DFT results

CuPt-ordered In2SbAs | DFT-r2SCAN | computed electronic band gap: 0.00 eV [measured: InAs0.50Sb0.50 (alloy, zinc blende, F-43m): band gap 0.11 eV (film, 5 K, magneto-infrared transmission)]
cobaltous sulfide (CoS) (F-43m), transition: Néel | r2SCAN fit to orders, mean field | mean-field T_N from exchange constants fitted to magnetic orderings: 538 K
TeSe2 (C2) | r2SCAN+rVV10 | ρ_calc: 5.49 g cm⁻³ | energy above the lowest-energy combination of other phases: -5 meV atom⁻¹ | atomisation energy per atom: 2.65 eV per atom
CaYF5 (P4/mmm) | DFT-HSE06 | computed electronic band gap: 8.05 eV
K8Sb (I4/mmm) | DFT-r2SCAN | E_f: -0.15 eV per atom
NiFeOF3 (P21) | r2SCAN+rVV10 | ρ_calc: 4.78 g cm⁻³ | energy above the lowest-energy combination of other phases: 21 meV atom⁻¹ | atomisation energy per atom: 4.75 eV per atom
Gd3Ta4Ge4 (I4/mmm) | DFT-r2SCAN | volume: 20.6 Å^3/atom
BaGaSiH (P-3m1) | DFT-HSE06 | computed electronic band gap: 0.37 eV